- ordered Zr$_{0.5}$Ti$_{0.5}$O$_2$ (No. 119): r²SCANh+SOC theoretical minimum direct energy gap 3.771 eV [measured: Zr0.5Ti0.5O2 (alloy, Pbcn): band gap 3.65 eV (diffuse reflectance at room temperature)]
- In$_2$Al$_3$P$_4$As (No. 160), lattice parameters set to In$_2$Ga$_3$P$_4$As values: HSE12s theoretical minimum direct energy gap 1.828 eV
- Al2BP3 (P3m1), +1% uniaxial strain along [0001]: DD-RSH-CAM theoretical minimum direct energy gap 2.049 eV
- ordered CdSe$_{0.5}$Te$_{0.5}$ (No. 26): HSE06 theoretical minimum direct energy gap 1.526 eV
- Pb$_2$MgSSe$_2$ (No. 44), uniaxially strained by +1.5% along [100]: M11 theoretical minimum direct energy gap 6.006 eV
- indium gallium aluminum arsenide In$_2$GaAl$_3$As$_6$ (No. 157): HSE06 theoretical minimum direct energy gap 1.560 eV
- ordered Rb$_2$Se$_{0.5}$Te$_{0.5}$ (No. 166): HSE06 theoretical minimum direct energy gap 2.651 eV, arithmetic mean of the Voigt and Reuss shear moduli 6.19 GPa, Hill-averaged Young's modulus 16.09 GPa, elastic modulus C$_{11}$ 20.97 GPa, elastic modulus C$_{12}$ 9.26 GPa, elastic modulus C$_{13}$ 9.58 GPa
- Rb$_2$PdF$_3$Cl (No. 38): ωB97X theoretical minimum direct energy gap 9.017 eV
- calcium hexafluoroplumbate(IV) (CaPbF$_6$) (No. 225): LDA theoretical minimum direct energy gap 3.656 eV
- Na4AuIBrCl (P2/m): r²SCAN+rVV10 theoretical minimum direct energy gap 2.760 eV
- delafossite silver aluminium oxide (No. 166): GW (G0W0 from HSE06) theoretical minimum direct energy gap 4.611 eV
- CN (No. 58), ε$_{biax}$ = +2.4% in the (010) plane: HSE06 (remark: doubtful: the cell may not be fully relaxed) theoretical minimum direct energy gap 5.379 eV
- digallium pentatelluride (Ga$_2$Te$_5$) (No. 87), uniaxially strained by +1.2% along [001]: DD-r²SCANH+SOC theoretical minimum direct energy gap 1.620 eV [measured: Ga2Te5 (I4/m): smallest direct gap 1.36 eV (film, optical absorption corrected for scattering)]
- CsKBr2 (R-3m), at 2 GPa: HSE06 theoretical minimum direct energy gap 5.718 eV
- LuInSe2 (R-3m): HSE06 theoretical minimum direct energy gap 2.001 eV
- pyrochlore Sc2Si2O7 (Fd-3m), -2% biaxial strain in the (111) plane: LMBJ theoretical minimum direct energy gap 5.216 eV